Computed values

Formula & Symmetry & System & Theory & Remark & Result & lab value \\
\hline
Ti2AlN4 & Fd-3m & at 9 GPa & PBEsol & - & unit cell dimension a 8.258 Å; calculated density 4.216 g/cm³; mean nearest-neighbour (NN) spacing 1.913 Å; avg. 1NN shell distance (N site) 1.871 Å & - \\
ScTlTe₂ & I4/mcm, No. 140 & - & PBEsol & doubtful & direction-averaged hole mass mh (harmonic mean) 0.422 m_e & - \\
strontium zirconate & P4mm, No. 99 & - & PBEsol & - & volume per atom 14.2 Å3/atom & SrZrO3 (Pnma): volume = 13.79 Å³/atom (diffraction) \\
tetragonal PbTiO3 & P4mm & at 8 GPa & MACE-MPA-0+D3(BJ) (machine-learned potential) & - & volume per atom 12.0 Å3/atom & PbTiO3 (P4mm) at ambient pressure: volume = 12.66 Å³/atom (90 K, diffraction) \\
Cd2ZnS2Se & P3m1 & +4.5% shear strain between [0001] and [1-100] & Stillinger-Weber (force field) & - & E(ε) − E(0) 5.296 meV/atom; shear stress 1.559 GPa & - \\
RbAgSe & I4/mmm, No. 139 & - & SevenNet-0+D3(BJ) (machine-learned potential) & - & volume per atom 38.8 Å3/atom & - \\
lead zirconate & P4mm, No. 99 & (001)-plane biaxial strain: -1.5% & PBE & - & min. optical phonon freq. at Γ (imag. as negative) -33.27 cm^-1; mean electronic dielectric constant ε∞ 5.945 & unstrained PbZrO3 (Pbam): electronic permittivity = 4.8 \\
4H-silicon carbide & P6₃mc, No. 186 & -2% [112̄0] uniaxial strain & Tersoff (force field) & without LO-TO splitting & highest Γ-point phonon frequency 1006 cm^-1 & unstrained SiC (3-layer polytype, F-43m): highest zone-centre phonon = 795 cm⁻¹ (Raman) \\